Simulation summary

crystal & symmetry & system & functional & remark & result & lab value \\
\hline
LaCu2Zn2 & I4/mmm & neutral Zn vacancy, 25-atom cell & HSE12 & - & DOS within ~0.4 eV of E$_{F}$ 0.467 states/eV per atom & - \\
Lu$_{2}$Ge$_{2}$O$_{7}$ (lutetium digermanate) & C2/m & - & r²SCAN & - & electron effective mass 0.41 m0 & - \\
Y2CS & P63/mmc & - & r²SCAN & - & volume 19 A^3/atom & - \\
BaAg$_{2}$GeS$_{4}$ & I222 & neutral point defect Ag$_\text{Ba}$, 32-atom cell, from the pure elements & r²SCAN+SOC & doubtful: it includes the strain energy of another functional's geometry & formation energy 5.8 eV & - \\
Ti$_{3}$N & R$\bar{3}$c & - & PBEsol & - & volume 13 A^3/atom & - \\
Au$_{4}$Hf$_{2}$ZrSn$_{4}$ & I$\bar{4}$2m & neutral point defect Zr$_\text{Sn}$ (site 1 of 2), 33-atom cell & DD-PBE0 & - & calculated largest gap near E$_{F}$ 0.396 eV; calculated highest occupied to lowest unoccupied eigenvalue gap 0.396 eV & - \\
Al7As4Sb3 & Cm & neutral As-on-Sb antisite (site 3 of 3), 28-atom cell & r²SCAN & - & calculated largest gap near E$_{F}$ 1.094 eV; calculated highest occupied to lowest unoccupied eigenvalue gap 1.094 eV & Al7As4Sb3 (alloy, F-43m): band gap = 1.64 eV (film, photocurrent spectrum) \\
ordered PbSr$_{0.5}$Ca$_{0.5}$Te$_{2}$ & P2/m & - & PBEsol & - & hole effective mass (harmonic mean over directions) 0.283 m0; G$_{H}$ 22.94 GPa; VRH Young's modulus 58.03 GPa; maximum zone-centre phonon frequency ω$_{max}$ of the modelled cell 160.8 cm^-1; ν$_{H}$ 0.265; v$_{L}$ (polycrystal) 3.329 km s⁻¹ & - \\
ordered In$_{0.2}$Al$_{0.8}$P$_{0.2}$As$_{0.8}$(010) surface & Cm & 8.1 Å film & PBEsol & - & electron affinity (EA) 4.3 eV & - \\
BeSiP$_{2}$ & Pmn2$_{1}$ & - & rSCAN & - & volume 17 A^3/atom & - \\
Fr$_{2}$TlTaO$_{4}$ & Imm2 & - & r²SCAN0 & - & calculated largest gap near E$_{F}$ 5.777 eV; calculated highest occupied to lowest unoccupied eigenvalue gap 5.777 eV & - \\
Hf$_{5}$Mo$_{5}$Ge$_{6}$ & P321 & neutral point defect V$_\text{Hf}$ (15-fold site), 32-atom cell & r²SCAN & - & DOS within ~0.4 eV of E$_{F}$ 0.558 states/eV per atom & - \\
AlNbO$_{4}$ (aluminum orthoniobate) & I4$_{1}$md & point defect Ge$_\text{Al}$, 1 in 6 & r²SCAN+rVV10 & doubtful: it includes the strain energy of another functional's geometry & substitution energy 4.8 eV & - \\
ZrZn$_{3}$ & P6$_{3}$/mmc & point defect Nb$_\text{Zr}$, 1 in 6 & optB88-vdW & doubtful: it includes the strain energy of another functional's geometry & substitution energy 1.0 eV & - \\
CuNiO$_{2}$ & I4$_{1}$22 & - & r²SCAN & - & volume 10 A^3/atom & - \\
beta-diindium trisulfide & - & point defect As$_\text{S}$ (site 1 of 3), 1 in 24 & r²SCAN & - & lattice constant a 7.682 Å; c 32.87 Å; average nearest-neighbor distance at the 4-coordinate dopant site 2.683 Å; atomic volume change ΔΩ/Ω$_{0}$ 0.809 % & - \\
ordered Cd$_{0.8}$Hg$_{0.2}$S$_{0.6}$Te$_{0.4}$ & Cm & neutral point defect V$_\text{Te}$ (site 1 of 2), 30-atom cell, from the pure elements & r²SCAN & - & formation energy 2.1 eV & - \\
ordered BiSbS$_{1.5}$Te$_{1.5}$ & - & point defect Pb$_\text{Bi}$ in a sheet, 1 in 4 & HSE06 & doubtful & calculated largest gap near E$_{F}$ 0.781 eV; net spin magnetisation per cell 1 μB; highest spin magnetic moment among all atomic sites 0.188 μB & - \\
Cu$_{3}$Ag$_{3}$O$_{2}$ & P1 & - & HSEsol & doubtful: it includes the strain energy of another functional's geometry & energy relative to the composition-weighted average of Ag$_{3}$O and Cu$_{3}$O in their P$\bar{3}$1m forms 22.03 meV per atom & - \\
ordered AgAl$_{0.75}$Ga$_{0.25}$Se$_{2}$ & P1 & - & PET-OMAD-S (machine-learned potential) & - & transverse elastic wave velocity in the polycrystal 1.785 km s⁻¹; elastic Debye temperature θ$_{D}$ 207.2 K & - \\
Nb$_{4}$AlB & P4/mcc & neutral point defect B$_\text{Al}$, 24-atom cell & OFR2 & - & DOS within ~0.4 eV of E$_{F}$ 0.580 states/eV per atom & - \\
Pd2Ge & P31m & Sb substituting for Ge (site 2 of 2), 1 in 9 & r²SCAN & - & DOS within ~0.4 eV of E$_{F}$ 0.198 states/eV per atom & - \\
Sc5ZrRh4 & P4/mmm & - & PET-OMat-S (machine-learned potential) & - & G$_{H}$ 54.32 GPa; VRH Young's modulus 139.9 GPa; elastic stiffness c11 209.7 GPa; elastic stiffness c12 68.29 GPa; elastic stiffness c13 67.93 GPa; elastic stiffness c33 167.8 GPa & - \\
Ti$_{4}$C(10$\bar{1}$1) surface & R$\bar{3}$m & 10.3 Å film & PBEsol & - & calculated band gap 0.0 eV & - \\
Rb3LuSc2Po6 & C2/m & - & LC-ωPBE & - & G$_{H}$ 18.72 GPa; VRH Young's modulus 46.71 GPa; maximum zone-centre phonon frequency ω$_{max}$ of the modelled cell 227.4 cm^-1; energy relative to the composition-weighted average of RbScPo$_{2}$ and RbLuPo$_{2}$ in their R$\bar{3}$m forms 2.381 meV per atom; ν$_{H}$ 0.248; v$_{L}$ (polycrystal) 2.881 km s⁻¹ & - \\
Cu$_{2}$In$_{2}$Sb(100) surface & C2/m & 4.3 Å film & LDA & - & work function Φ 4.7 eV & - \\
LaRhNiSi2 & I-4m2 & Cu substituting for Ni, 1 in 5 & PBEsol & - & DOS within ~0.4 eV of E$_{F}$ 0.761 states/eV per atom & - \\
Li$_{3}$AcAsP & C2/m & - & PBEsol & - & hole effective mass (harmonic mean over directions) 0.370 m0; G$_{H}$ 40.78 GPa; VRH Young's modulus 97.63 GPa; maximum zone-centre phonon frequency ω$_{max}$ of the modelled cell 426.9 cm^-1; energy relative to the composition-weighted average of Li$_{3}$AcP$_{2}$ and Li$_{3}$AcAs$_{2}$ in their P$\bar{3}$m1 forms 2.181 meV per atom; ν$_{H}$ 0.197 & - \\
PtAlO4 & Pmmm & - & TPSS & - & DOS within ~0.4 eV of E$_{F}$ 0.516 states/eV per atom & - \\
Al$_{2}$NP & Pmn2$_{1}$ & neutral point defect H$_\text{i}$, 32-atom cell, from the pure elements & PBEsol & - & formation energy 0.3 eV & - \\
Y$_{8}$FeGa$_{2}$(110) surface & C2/m & 9.5 Å film & LDA & - & work function Φ 3.3 eV & - \\
MgPt$_{5}$Ga & P4/mmm & point defect Al$_\text{Ga}$, 1 in 4 & HSE06 & - & substitution energy -0.7 eV & - \\